We ran GGA-PBEsol on a (11-20)-oriented Mg$_{4}$CdTe$_{5}$ surface (space group R3m) (9.1 Å film) and found that its calculated smallest valence-to-conduction band gap at the same k-point is 2.225 eV.

We ran r²SCAN on neutral hydrogen in an interstitial position ($\mathrm{H_{i}}$) in MnPd$_{7}$ (space group Fm-3m) (32-atom cell) (remark: not the ground state) and found that its near-Fermi-level density of states (DOS, window half-width ≈ 0.4 eV) is 0.908 states/eV per atom, its degree of spin polarisation around E$_{F}$ is -29.46 %, its total spin magnetic moment of the cell is 27 μB and its maximum local spin moment is 4.369 μB.

When a neutral zirconium vacancy ($\mathrm{V_{Zr}}$) in Zr$_{2}$Cu$_{2}$Zn (space group P4/mbm) (30-atom cell) is calculated with r²SCAN, the near-Fermi-level density of states (DOS, window half-width ≈ 0.4 eV) is 0.862 states/eV per atom.

We ran TM on a (11-20)-oriented Mg$_{2}$Cd$_{3}$STe$_{4}$ surface (space group R3m) (8.9 Å film) (remark: doubtful: it includes the strain energy of another functional's geometry) and found that its specific surface energy is 0.3 J m-2.

When a (110)-oriented V$_{8}$Ir surface (space group I4/mmm) (6.3 Å film) is calculated with HSE, the near-Fermi-level density of states (DOS, window half-width ≈ 0.2 eV) is 0.737 states/eV per atom.

When the (311) surface of Mg2Si (space group Fm-3m) (11.4 Å film) is calculated with HSE12s, the calculated bandgap is 0.3 eV. When bulk Mg2Si (antifluorite, Fm-3m) is measured, the band gap is 0.77 eV (0 K, indirect).

We ran vdW-DF2 on a neutral nitrogen vacancy ($\mathrm{V_{N}}$) (site 1 of 2) in Sc$_{2}$Hf$_{3}$NbN$_{6}$ (space group C2/m) (36-atom cell, from the pure elements) (remark: doubtful: it includes the strain energy of another functional's geometry) and found that its formation enthalpy is 3.5 eV.

When La$_{3}$Pt$_{2}$NiIn$_{3}$ (space group P-62m) is calculated with DFT-LDA (remark: doubtful: it includes the strain energy of another functional's geometry), the formation enthalpy is -0.8 eV atom⁻¹.

When BaIr2B2 (space group I4/mmm) is calculated with DFT-LDA, the near-Fermi-level density of states (DOS, window half-width ≈ 0.4 eV) is 0.281 states/eV per atom.

When Zn$_{2}$SbNi$_{3}$O$_{8}$ (space group R-3m) is calculated with r²SCAN (remark: not the ground state), the a-axis lattice constant is 5.897 Å and the c-axis length is 14.86 Å.

We ran GGA-PBEsol on a (110)-oriented ScHfRuCo surface (space group P4mm) (6.7 Å film) and found that its specific surface energy is 2.3 J m-2.

We ran r²SCAN on η-AuSn$_{4}$ (space group Ccce) and found that its a-axis lattice constant is 6.589 Å, its b-axis lattice constant is 11.92 Å, its c-axis length is 6.489 Å, its density is 8.755 g/cm³, its mean nearest-neighbor separation is 2.894 Å and its avg. distance from Au to its 8 NNs is 2.898 Å. As measured, AuSn4 (Ccce) has a = 6.547, b = 11.757, c = 6.496 Å (X-ray diffraction, on the paper's own axes). As measured, AuSn4 (η, PtSn4 type, Aea2) has a density of 9.2 g/cm³.

We ran WC on Pt$_{3}$Sn$_{4}$ (space group C2/m) and found that its calculated bandgap is 0.0 eV.

We ran MS0 on a neutral As vacancy in MgAg2AsS4 (space group I-4) (32-atom cell) and found that its near-Fermi-level density of states (DOS, window half-width ≈ 0.4 eV) is 0.285 states/eV per atom.

We ran r²SCAN on a (110)-oriented NbO surface (space group Pm-3m) (6.9 Å film) and found that its work function Φ is 2.9 eV.

When a (100)-oriented ScCuSSe surface (space group C2/m) (18.6 Å film) is calculated with HISS, the calculated bandgap is 2.1 eV.

When a neutral tellurium vacancy ($\mathrm{V_{Te}}$) (site 3 of 3) in W$_{2}$Mo$_{2}$S$_{5}$Te$_{3}$ (space group P3m1) (48-atom cell) is calculated with HISS, the calculated largest energy gap near the Fermi level is 0.331 eV and the calculated occupied-unoccupied gap is 0.331 eV.

When neutral hydrogen in an interstitial position ($\mathrm{H_{i}}$) in WMo$_{2}$Se$_{2}$Te$_{4}$ (space group P-6m2) (36-atom cell, from the pure elements) is calculated with r²SCAN+rVV10, the formation enthalpy is 0.7 eV.

When a sheet of ZnRe$_{2}$O$_{8}$ (space group P-3m1) (1 layer) is calculated with DFT-LDA, the calculated bandgap is 4.1 eV.

When the (010) surface of alpha-RuP4 (space group P21/c) (7.0 Å film) is calculated with HSEsol, the electron affinity is 4.9 eV.

When a neutral gallium vacancy ($\mathrm{V_{Ga}}$) in Ti$_{2}$MnRh$_{2}$CuGa$_{2}$ (space group P-4m2) (32-atom cell) is calculated with r²SCAN, the average outward movement of the atoms coordinating the defect site is -0.044 Å and the maximum displacement of a host atom from its unrelaxed position is 0.112 Å.

We ran r²SCAN on silicon incorporated on the germanium sublattice ($\mathrm{Si_{Ge}}$) in YPdZnGe$_{2}$ (space group I-4m2) (1 in 10) and found that its substitution energy E$_{sub}$ is -0.2 eV.

We ran HSE on MgCdS$_{2}$ (space group P3m1) and found that its calculated largest energy gap near the Fermi level is 2.896 eV and its calculated occupied-unoccupied gap is 2.896 eV.

When a (110)-oriented Sc$_{5}$As$_{4}$Se surface (space group I4/m) (18.1 Å film) is calculated with GGA-PBEsol, the work function Φ is 3.9 eV.

When rhodium incorporated on the iron sublattice ($\mathrm{Rh_{Fe}}$) in K$_{3}$NaFe$_{2}$O$_{8}$ (space group P-3m1) (1 in 6) is calculated with HSE, the maximum local spin moment is 1.496 μB.

We ran r²SCAN on RbTlTaSBr$_{5}$ (space group Imm2) and found that its mean atomic volume is 32 Å³/atom.

We ran N12 on LaZn$_{3}$Si (space group Fmm2) and found that its calculated bandgap is 0.0 eV.

We ran r²SCAN on a neutral gallium vacancy ($\mathrm{V_{Ga}}$) (6-fold site) in SrZn$_{3}$Ga$_{9}$ (space group P-1) (26-atom cell) and found that its average outward movement of the atoms coordinating the defect site is -0.083 Å and its maximum displacement of a host atom from its unrelaxed position is 0.183 Å.

When CuInS$_{2}$ (space group Pna2$_{1}$) is calculated with PET-OMat-S (machine-learned potential) (remark: without LO-TO splitting), the maximum zone-center phonon frequency (no LO-TO splitting) is 314 cm^-1. Experiment gives CuInS2 (I-42d) a highest zone-centre phonon of 328 cm⁻¹ (infrared spectroscopy).

When K substituting for Rb in RbYS2 (space group R-3m) (1 in 7) is calculated with HSE06@PBE, the calculated largest energy gap near the Fermi level is 3.387 eV and the calculated occupied-unoccupied gap is 3.387 eV. Experiment gives RbYS2 (R-3m) a band gap of 4.04 eV (doped, band edge in photoluminescence excitation).

We ran GGA-PBEsol on BaRu$_{2}$O$_{6}$ (space group P-31m) and found that its compression modulus is 97 GPa.

When a (0001)-oriented Ag$_{2}$ZrCl$_{6}$ surface (space group R-3) (5.8 Å film) is calculated with TASK, the ionization energy is 7.3 eV.